InAu2Bi (Pm, #6) by r2SCAN (remark: doubtful: it relaxed to a cell whose proportions differ from the given one's by over 8%) -> formation energy -0.11 eV/atom
Be2SnSiP4 (I-4, #82), +1% equibiaxial strain in (001) by optB86b-vdW -> volume 18.5 Å³/atom
Ti3Fe (Immm, #71) by r2SCAN -> lattice constant a 3.015 Å, lattice constant b 4.415 Å, lattice constant c 8.912 Å, density 5.583 g/cm³, mean distance to the nearest neighbour 2.523 Å
Ga3PAs2 (I-4m2, #119), -1.2% equibiaxial strain in (001) by PBE0 -> calculated band gap 2.50 eV
Hf2SnSe4Te2 (P3m1) by rVV10 -> formation energy -0.80 eV/atom
alpha-tetrafluoromethane (C2/c, #15), at a pressure of 4 GPa by rVV10 -> calculated band gap 9.53 eV
CuAlSnTe4 (I-4, #82) by r²SCAN+SOC -> volume 31.8 Å³/atom
MnFeO3 (R3, #146) by PBEsol -> bulk modulus 142 GPa
Cu3Pt (I4/mmm, #139) by HSE06 -> calculated band gap 0.00 eV [measured: Cu3Pt (disordered fcc (A1), Fm-3m): band gap 0 eV (metallic, no gap)]
WNb2 (P-1, #2) by TM -> density of states within about 0.2 eV of the Fermi level 0.998 states/eV per atom
Sc3ZrTi2Co6 (Cmmm, #65) by PET-OMat-S (machine-learned potential) -> transverse speed of sound in a polycrystal 2.860 km/s, elastic Debye temperature 388.1 K
barium orthovanadate (Ba3V2O8) (R-3m, #166), at a pressure of 12 GPa by PBEsol (remark: without LO-TO splitting) -> highest zone-center phonon 911 cm-1
Sr2CaZn3 (P4/mmm) by PBEsol -> resistivity at 300 K 24.4 μΩ cm
Sn6SiC (P3m1, #156), -0.75% equibiaxial strain in (0001) by r2SCAN -> density of states within about 0.2 eV of the Fermi level 0.247 states/eV per atom, energy relative to the unstrained cell 1.133 meV/atom, mean in-plane stress, positive in tension -0.816 GPa
ScInSSe (R3m, #160) by PBEsol (remark: without LO-TO splitting) -> highest zone-center phonon 293 cm-1
CaMnCoP2 (I-4m2) by PBEsol+DMFT -> largest lasting moment of a d shell in the paramagnet 0.317 μB, largest instantaneous moment of a d shell 1.900 μB, mass enhancement of the quasiparticles 1.306
CsRbSn2O3 (R-3m, #166), at a pressure of 1.5 GPa by GW (G0W0 from HSE06) -> calculated band gap 2.25 eV
MgCdSSe (Pmc21, #26) by HSE06 -> calculated smallest direct gap 2.864 eV
Al5N2AsSb2 (R3m, #160) by HISS (remark: doubtful: it relaxed to a cell whose proportions differ from the given one's by over 8%) -> calculated band gap 0.00 eV
SrCu4Sb2 (R-3m, #166), lattice fixed to that of SrCu4As2 by PBEsol -> density of states within about 0.2 eV of the Fermi level 0.310 states/eV per atom
Ti4SiC2As (P-6m2, #187) by rev-vdW-DF2 -> volume 13.1 Å³/atom
Ag3AuSe2 (R32, #155) by r2SCAN -> volume 22.3 Å³/atom [measured: Ag3AuSe2 (I4132): volume 20.52 Å³/atom (diffraction)]
Al2Ge (P63/mmc, #194) by rVV10 -> calculated band gap 0.00 eV
Na5PS (P4/mmm, #123) by r2SCAN -> electron effective mass 0.20 m_e